How well do first-principles methods describe BaAgP3O9 (P212121)?

### Volume
| source | value | notes |
|---|---|---|
| DFT (r2SCAN) | 14.49 Å³/atom | calculated |
| r2SCAN+rVV10 | 14.05 Å³/atom | calculated |
| expt. | 14.38 Å³/atom | diffraction |